In the lab, CdTe (F-43m) shows a highest zone-centre phonon of 141 cm⁻¹ (Raman scattering). We ran AM05 on wurtzite CdTe (P6_3mc) (remark: without LO-TO splitting) and found that its highest zone-center phonon is 141 cm⁻¹.
We ran DFT (PBEsol) on NiInSn (Ima2) (remark: without LO-TO splitting) and found that its highest zone-center phonon is 201 cm⁻¹.
When hcp Ru (P63/mmc) (-3% uniaxial strain along [11-20]) is calculated with EAM (force field) (remark: without LO-TO splitting), the highest zone-center phonon is 325 cm⁻¹.
We ran DFT (PBEsol) on NbB4 (P6_3/mmc) (remark: without LO-TO splitting) and found that its highest zone-center phonon is 921 cm⁻¹.
When TiAu5 (Cmmm) is calculated with SevenNet-l3i5 (machine-learned potential) (remark: doubtful: it relaxed to a cell whose proportions differ from the given one's by over 8%; without LO-TO splitting), the highest zone-center phonon is 174 cm⁻¹.
We ran PET-OMat-S (machine-learned potential) on CoAuBi3 (P2_1/m) ((001) biaxial strain, ε = -1%) (remark: without LO-TO splitting) and found that its highest zone-center phonon is 208 cm⁻¹.
When NiAs-type AlP (P6_3/mmc) (under 2 GPa pressure) is calculated with r2SCAN meta-GGA (remark: without LO-TO splitting), the highest zone-center phonon is 467 cm⁻¹.
We ran DFT (PBEsol) on BaAu2As2 (P21/m) (remark: without LO-TO splitting) and found that its highest zone-center phonon is 185 cm⁻¹.
Experiment gives ZnTe (zinc blende, F-43m) a highest zone-centre phonon of 177 cm⁻¹ (single crystal, 300 K, off-resonance Raman). We ran DFT (PBEsol) on ZnTe (P6_422) (remark: without LO-TO splitting) and found that its highest zone-center phonon is 201 cm⁻¹.
We ran PET-OMat-S (machine-learned potential) on W2IrNi (Pmm2) (remark: without LO-TO splitting) and found that its highest zone-center phonon is 214 cm⁻¹.
When Sn2PtSSe5 (P3m1) is calculated with rVV10 (remark: without LO-TO splitting), the highest zone-center phonon is 276 cm⁻¹.
When In5GaP5As (P3m1) (+2% biaxial strain in the (11-20) plane, other dimensions held) is calculated with DFT (PBEsol) (remark: without LO-TO splitting), the highest zone-center phonon is 332 cm⁻¹.
We ran PET-MAD-S 1.6 (machine-learned potential) on BaMoN2 (P4/nmm) (remark: without LO-TO splitting) and found that its highest zone-center phonon is 776 cm⁻¹.
When Th2N2Se (P-3m1) ([1-100] axis strained uniaxially by +1%) is calculated with DFT (PBEsol) (remark: without LO-TO splitting), the highest zone-center phonon is 486 cm⁻¹.
We ran DFT (PBEsol) on YRu2P2 (I4/mmm) (remark: without LO-TO splitting) and found that its highest zone-center phonon is 434 cm⁻¹.
When CuZnSn2O6 (R3) is calculated with DFT (PBEsol) (remark: without LO-TO splitting), the highest zone-center phonon is 586 cm⁻¹.
When CaGa2Sb2O7 (R32) is calculated with MACE-MPA-0 (machine-learned potential) (remark: without LO-TO splitting), the highest zone-center phonon is 810 cm⁻¹.
When Zr2Co2Ag (Immm) ((001) biaxial strain, ε = -1.5%) is calculated with PET-OMat-S (machine-learned potential) (remark: without LO-TO splitting), the highest zone-center phonon is 275 cm⁻¹.
We ran DFT-LDA on Rb2LiLuF6 (Fm-3m) (remark: without LO-TO splitting) and found that its highest zone-center phonon is 524 cm⁻¹.
We ran DFT (PBEsol) on Pt2CuLi (Fm-3m) (remark: without LO-TO splitting) and found that its highest zone-center phonon is 445 cm⁻¹.
We ran PET-OMAD-S (machine-learned potential) on SrSnTeO6 (P312) (remark: without LO-TO splitting) and found that its highest zone-center phonon is 651 cm⁻¹.
We ran DFT (PBEsol) on GaAl2BN4 (I-42m) (-1% biaxial strain in the (001) plane) (remark: without LO-TO splitting) and found that its highest zone-center phonon is 819 cm⁻¹.
When VRu2Zn (P4/mmm) (-1% uniaxial strain along [110]) is calculated with DFT (PBEsol) (remark: doubtful: differences from other cells or methods may come from unequal k-meshes, smearings or other settings; without LO-TO splitting), the highest zone-center phonon is 257 cm⁻¹.
When NbAu (P4/mmm) is calculated with DFT (PBEsol) (remark: without LO-TO splitting), the highest zone-center phonon is 183 cm⁻¹.
We ran PET-OMat-S (machine-learned potential) on RhPt2Sn (P4/mmm) (remark: without LO-TO splitting) and found that its highest zone-center phonon is 184 cm⁻¹.
We ran DFT (PBEsol) on K2CO3 (P6_3/mcm) (remark: without LO-TO splitting) and found that its highest zone-center phonon is 1391 cm⁻¹.
When BaCaGa4O8 (Imm2) is calculated with r2SCAN meta-GGA (remark: without LO-TO splitting), the highest zone-center phonon is 781 cm⁻¹.
We ran SevenNet-l3i5 (machine-learned potential) on epsilon-Cu3Sn (Pmmn) ((001) biaxial strain, ε = +1.6%) (remark: without LO-TO splitting) and found that its highest zone-center phonon is 202 cm⁻¹.
We ran SevenNet-l3i5 (machine-learned potential) on Ca4N2ClI (R-3m) ((11-20) biaxial strain, ε = +2.4%) (remark: without LO-TO splitting) and found that its highest zone-center phonon is 396 cm⁻¹.
When YZrAs2 (R-3m) (lattice parameters set to YZrP2 values) is calculated with HSE06 hybrid DFT (remark: without LO-TO splitting), the highest zone-center phonon is 276 cm⁻¹.
When MgZrIrIn (F-43m) ((001) biaxial strain, ε = +1.5%) is calculated with DFT (PBEsol) (remark: without LO-TO splitting), the highest zone-center phonon is 293 cm⁻¹.
When Ag7Sn (Fm-3m) ((111) biaxial strain, ε = +1.5%) is calculated with SevenNet-0 (machine-learned potential) (remark: without LO-TO splitting), the highest zone-center phonon is 151 cm⁻¹.